Computed values

According to GGA-PBEsol, zinc-blende GaAs (F-43m) has a Vickers hardness (empirical estimate) of 6.528 GPa, a longitudinal speed of sound in a polycrystal of 4.894 km/s, a transverse speed of sound in a polycrystal of 2.856 km/s and an elastic Debye temperature of 333.3 K. Measurements on it find a microindentation hardness of 721 kgf/mm² (zinc blende, 20 g load, PMT-3 microhardness tester), a longitudinal speed of sound of 5.09 km/s (298 K), a transverse speed of sound of 3.35 km/s (300 K) and a Debye temperature of 347 K (calorimetric, heat capacity from 1 to 30 K).

According to GGA-PBEsol, aluminum arsenide has a Vickers hardness (empirical estimate) of 5.947 GPa, a longitudinal speed of sound in a polycrystal of 5.815 km/s, a transverse speed of sound in a polycrystal of 3.266 km/s and an elastic Debye temperature of 380.9 K. In experiments on it, the Knoop hardness is 505 kgf/mm² (zincblende, 300 K), the longitudinal speed of sound is 5.7 km/s (approximate, derived from GaAs/AlAs superlattice line frequencies with elastic model, along growth axis, Raman folded acoustic phonons) and the Debye temperature is 417 K (sphalerite).

At the r²SCAN level, gallium antimonide shows a Vickers hardness (empirical estimate) of 4.812 GPa, a longitudinal speed of sound in a polycrystal of 4.144 km/s, a transverse speed of sound in a polycrystal of 2.406 km/s and an elastic Debye temperature of 259.1 K. Measurements on it find a Knoop hardness of 4.48 GPa (sphalerite, varies by 0.27 GPa with indenter orientation), a longitudinal speed of sound of 4.3 km/s, a transverse speed of sound of 2.52 km/s and a Debye temperature of 266.1 K (zincblende, from elastic constants, referred to 0 K).